- orthorhombic TiZrPb<sub>2</sub>O<sub>6</sub> (Pmm2), +0.5% (010) biaxial strain: LDA+U cell volume per atom 13.3 A^3/atom
- orthorhombic Ta<sub>2</sub>S<sub>5</sub> (Cmmm), at 3 gigapascals: DFT (LDA) cell volume per atom 22.3 A^3/atom
- tetragonal TiHf<sub>2</sub>SiO<sub>8</sub> (I-4m2), uniaxial strain ε = +2.4% along [110]: DFT-PBEsol cell volume per atom 11.4 A^3/atom
- tetragonal ZrO<sub>2</sub> (P4<sub>2</sub>/nmc), uniaxial strain ε = +1% along [110]: DFT-PBE cell volume per atom 11.6 A^3/atom [lab value: unstrained ZrO2 (P42/nmc): volume = 11.16 Å³/atom (diffraction)]
- rhombohedral Sc<sub>4</sub>YN<sub>5</sub> (R-3m), -1.5% (0001) biaxial strain: DFT-PBEsol cell volume per atom 11.5 A^3/atom
- orthorhombic ReW (Cmmm), +1% (100) biaxial strain: DFT-PBE cell volume per atom 15.7 A^3/atom
- tetragonal WGe<sub>2</sub> (I4/mmm), -0.5% (100) biaxial strain: DFT-PBE cell volume per atom 15.3 A^3/atom
- hexagonal ZrHfN<sub>2</sub> (P-6m2), P-6m2 ordering, 50% unlike pairs: DFT-PBE cell volume per atom 11.9 A^3/atom